Calculated properties

DFT-HSE06 gives Ca2Zn2GeSn (space group P-6m2) a computed band gap of 0.00 eV.

DFT-r2SCAN predicts that Nb3GeN (space group Cmcm) has a computed band gap of 0.00 eV.

DD-RSH-CAM gives cubic NaBaTiBiO6 (space group No. 216) a computed band gap of 3.17 eV.

revPBE0 gives Ge-III a computed band gap of 1.61 eV.

AM05 predicts that orthorhombic In5AlP3Sb3 (space group No. 38) (+2.4% strain applied along the [010] axis) has a computed band gap of 0.00 eV.

DFT-HSE06 predicts that tetragonal MnBeSe2 (space group No. 115) (parallel spins) has a computed band gap of 1.85 eV.

DFT (LDA) gives orthorhombic CoIn2 (space group No. 70) a computed band gap of 0.00 eV.

HSE06+D3 predicts that orthorhombic AuAsS (space group No. 29) ((001) in-plane biaxial strain of +3%, no out-of-plane cell relaxation) has a computed band gap of 1.00 eV.

HSE06+D3 predicts that triclinic C8H8OSe2 (space group No. 2) has a computed band gap of 2.57 eV.

DFT-PBEsol predicts that orthorhombic VS (space group No. 63) (in the unit cell of VSe) has a computed band gap of 0.43 eV.

As measured, unstrained SiO2 (phase not stated) has a band gap of 9.0 eV (300 K). DFT-PBEsol predicts that moganite (SiO2) (-1.5% strain applied along the [100] axis) has a computed band gap of 5.71 eV.

MS-B86bl gives Ta7Cr (space group Pmmm) a computed band gap of 0.00 eV.

r²SCAN0 predicts that SiGeC2 (space group P3m1) (at 8 GPa) has a computed band gap of 3.55 eV.

DD-RSH-CAM gives triclinic C8H9N3O2Se2 (space group No. 2) (in the unit cell of C8H9N3O2S2) a computed band gap of 4.59 eV.

Experiment gives MgO (rock salt, Fm-3m) a band gap of 7.7 eV. WC gives CsCl-type MgO a computed band gap of 2.69 eV.

DFT-HSE06 gives monoclinic In3GaAl2As5P (space group No. 8) a computed band gap of 1.38 eV.

DFT-HSE06 predicts that BaVAs2O8 (space group C2/m) (-0.5% biaxial strain in the (001) plane) has a computed band gap of 2.79 eV.

When ZnSnAs2 (I-42d) is measured, the band gap is 0.7 eV. DFT-HSE06 gives chalcopyrite ZnSnAs2 a computed band gap of 0.70 eV.

DFT-HSE06 gives orthorhombic CuCoSnSe4 (space group No. 74) ((001)-plane biaxial strain: +2%) a computed band gap of 0.82 eV.

evGW@r²SCAN gives HP2-SiS2 (space group No. 14) a computed band gap of 4.52 eV.

HISS gives monoclinic C2N2O6S2 (space group No. 15) (at p = 4.5 GPa) a computed band gap of 5.98 eV.

Experiment gives C18H10Cl2O2S2 (P-1) at ambient pressure an optical gap of 2.08 eV (295 K, optical spectroscopy). HSE06+D3(BJ) gives C18H10Cl2O2S2 (space group P-1) (at 1.5 GPa) a computed band gap of 1.90 eV.

As measured, Mn0.5Cd0.5S (alloy) has an optical gap of 2.24 eV (powder, direct-gap plot, (αhν)^2, diffuse reflectance Tauc plot). r²SCAN+rVV10 gives tetragonal MnCdS2 (space group No. 115) (remark: not the ground state) a computed band gap of 1.41 eV.

HSE12s predicts that trigonal InAl5N5Sb (space group No. 156) has a computed band gap of 0.00 eV.

PBEsol+DMFT gives monoclinic CrCo2 (space group No. 8) (at p = 8 GPa) a computed band gap of 0.00 eV.

M06-SX predicts that tetragonal PtPdGeSi (space group No. 99) has a computed band gap of 0.00 eV.

DFT-HSE06 gives tetragonal Ti10Zn8InGa (space group No. 139) a computed band gap of 0.00 eV.

HSEsol gives monoclinic AlGa3Sn4S4 (space group No. 6) (at p = 3 GPa) a computed band gap of 0.00 eV.

DFT-r2SCAN predicts that T′-La2CuO4 (strained +1.8% in shear between [001] and [110]) has a computed band gap of 0.00 eV.

MS-B86bl predicts that rhombohedral PdAu2AgIn2 (space group No. 160) has a computed band gap of 0.00 eV.

GW (G0W0 from HSE06) gives cubic SiCl4 (space group No. 217) (at p = 1.5 GPa) a computed band gap of 9.26 eV.

Experiment gives TiS3 (P21/m) an optical gap of 1.07 eV (at an unstated temperature, from the photocurrent's spectrum, on interconnected ribbons). rev-vdW-DF2 gives orthorhombic TiS3 (space group No. 63) a computed band gap of 0.17 eV.